formula, symmetry, case, measured, theory, volume [Å³/atom]
Ba2SiO4, Pnma, at 6 GPa, Ba2SiO4 (Pnma) at ambient pressure: volume = 15.84 Å³/atom (diffraction), PET-OMat-S (machine-learned potential), 15.5
InAl2P3, Pmm2, +2% uniaxial strain along [010], -, GFN1-xTB (tight binding), 23.2
defect chalcopyrite cadmium aluminum sulfide, -, -, volume = 22.82 Å³/atom (diffraction), r2SCAN, 22.7
tetragonal SnBi2S2Te2, I-4m2, -, -, PET-MAD-S 1.6 (machine-learned potential), 29.8
hexagonal PdNi2, P63/mmc, -, -, MEAM (force field), 12.8
tetragonal Cu2ZnZrS4, I-42m, -, -, PBEsol, 19.4
monoclinic In8P5As3, Pm, -, -, SevenNet-l3i5 (machine-learned potential), 27.6
monoclinic Ta2VNb3C6, C2/m, -, -, PBEsol, 10.7
cubic NiCu2, Fm-3m, -, -, SevenNet-0 (machine-learned potential), 14.0
orthorhombic PtNiGeSi, Pmn21, uniaxially strained by +1.5% along [010], -, PET-OMat-S (machine-learned potential), 14.6
cubic CuRu2P2I2, F-43m, -, -, PBE, 21.5
layered perovskite rubidium lanthanum tantalate, -, +3% isotropic strain within the (110) plane, -, PET-OMAD-S (machine-learned potential), 16.1